Calculated properties

* cubic BiNa₂Rb (Fm-3m): MACE-MPA-0 (machine-learned potential) ΔH_f -0.4 eV atom⁻¹
* trigonal Mo₃S₇TaTe (P3m1): rev-vdW-DF2 ΔH_f -1.0 eV atom⁻¹
* HfZr4In (Cmmm): vdW-DF3-opt2 ΔH_f -0.1 eV atom⁻¹
* triclinic S₆TiZr (P-1): LDA (remark: doubtful: it includes the strain energy of another functional's geometry) ΔH_f -1.3 eV atom⁻¹
* tetragonal In₂Zr (I4₁/amd): PBEsol ΔH_f -0.4 eV atom⁻¹ [experiment: formation enthalpy -114.6 kJ/mol (298 K, drop solution calorimetry in liquid aluminium)]
* orthorhombic Ge₃Sc₂ (Immm): PET-MAD-S 1.6 (machine-learned potential) ΔH_f -0.7 eV atom⁻¹
* HfPt8 (I4/mmm): vdW-DF-cx (remark: doubtful: it includes the strain energy of another functional's geometry) ΔH_f -0.5 eV atom⁻¹
* monoclinic AuNiPd₄Sn₄ (Pm): PBEsol ΔH_f -0.4 eV atom⁻¹